DFT results

Crystal; Space group; Method; Result; measured
Ti7Ge16WO48; P1; HSE06; "calculated band gap in the presence of spin-orbit coupling 1.58 eV; volumetric mass density 4.36 g cm⁻³; decomposition energy (negative if stable) 46 meV per atom"; -
V16Mo16O87Te; Cm; HSE06; calculated band gap in the presence of spin-orbit coupling 1.28 eV; -
Mg7RuMo16O56; P1; HSE06; "calculated band gap in the presence of spin-orbit coupling 2.24 eV; volumetric mass density 3.46 g cm⁻³; decomposition energy (negative if stable) 8 meV per atom"; -
Sr8Al12AsO24I; P-43m; HSE06; calculated band gap in the presence of spin-orbit coupling 2.15 eV; -
Rb17Na6InAl8F48; R3m; HSE06; calculated band gap in the presence of spin-orbit coupling 6.27 eV; -
Zn2NiRe2TeO14; P-31c; HSE06; calculated band gap in the presence of spin-orbit coupling 2.86 eV; -
Mg16AuZr7O32; P-1; HSE06; calculated band gap in the presence of spin-orbit coupling 2.12 eV; -
K3Y3AgMg3CdAlSe5S7; P1; HSE06; calculated band gap in the presence of spin-orbit coupling 2.78 eV; -
KSi18C18H12Br; P312; HSE06; calculated band gap in the presence of spin-orbit coupling 4.11 eV; -
In6Ga7SbP14; R3; r2SCANh; "calculated band gap in the presence of spin-orbit coupling 0.82 eV; volumetric mass density 4.45 g cm⁻³; decomposition energy (negative if stable) 103 meV per atom"; -
Bi15NiTi15SbO56; C2; HSE06; calculated band gap in the presence of spin-orbit coupling 1.65 eV; -
YBi15O24; Pm; HSE06; calculated band gap in the presence of spin-orbit coupling 2.44 eV; -
Ge2Si17; R3; HSE06; calculated band gap in the presence of spin-orbit coupling 1.10 eV; -
Rb17Sc3In16Hf2O40; Pm; HSE06; calculated band gap in the presence of spin-orbit coupling 2.62 eV; -
Sr12PbBi5PtSc5O36; P1; r2SCANh; "calculated band gap in the presence of spin-orbit coupling 1.70 eV; decomposition energy (negative if stable) 3 meV per atom"; -
Cs6Ag3Ta2SbTe12; C2/c; HSE06; calculated band gap in the presence of spin-orbit coupling 1.37 eV; -
Be8Ge8BiP15; P1; r2SCANh; "calculated band gap in the presence of spin-orbit coupling 1.00 eV; decomposition energy (negative if stable) 40 meV per atom"; -
Ag2GeS3; Cmc21; HSE06; calculated band gap in the presence of spin-orbit coupling 1.63 eV; band gap = 1.98 eV (optical absorption edge)
Ga13SbAs7P7; R3; HSE06; "calculated band gap in the presence of spin-orbit coupling 0.63 eV; volumetric mass density 4.72 g cm⁻³; decomposition energy (negative if stable) 90 meV per atom"; -
Mg24HgZn7O32; P-42m; HSE06; calculated band gap in the presence of spin-orbit coupling 2.70 eV; -
Hf7OsO16; P1; HSE06; calculated band gap in the presence of spin-orbit coupling 2.71 eV; -
Ca2HgCdMo4O16; P-4; HSE06; calculated band gap in the presence of spin-orbit coupling 3.45 eV; -
TlBi8Ga14IrO36; P2; r2SCANh; "calculated band gap in the presence of spin-orbit coupling 1.89 eV; volumetric mass density 7.55 g cm⁻³; decomposition energy (negative if stable) 27 meV per atom"; -
K4Ba4Bi4HfSn3O24; I4mm; HSE06; calculated band gap in the presence of spin-orbit coupling 0.80 eV; -
Cu6GeSi2S9; Imm2; HSE06; calculated band gap in the presence of spin-orbit coupling 0.81 eV; -
GeSi19C20; Pm; HSE06; calculated band gap in the presence of spin-orbit coupling 3.06 eV; -
KBa15NpW7O40; Cm; HSE06; "calculated band gap in the presence of spin-orbit coupling 2.86 eV; volumetric mass density 7.12 g cm⁻³; decomposition energy (negative if stable) 12 meV per atom"; -
Ba8Bi4ScGa3O24; I4/mmm; HSE06; calculated band gap in the presence of spin-orbit coupling 1.36 eV; -
Ba23HgSb8(BO3)8; P3m1; HSEsol; calculated band gap in the presence of spin-orbit coupling 1.19 eV; -
In7AlAs8; P3m1; HSE06; calculated band gap in the presence of spin-orbit coupling 0.61 eV; -
Ag12Ti5SnS18; P1; HSE06; calculated band gap in the presence of spin-orbit coupling 1.47 eV; -
Ca7PbO8; Fm-3m; HSE06; calculated band gap in the presence of spin-orbit coupling 3.70 eV; -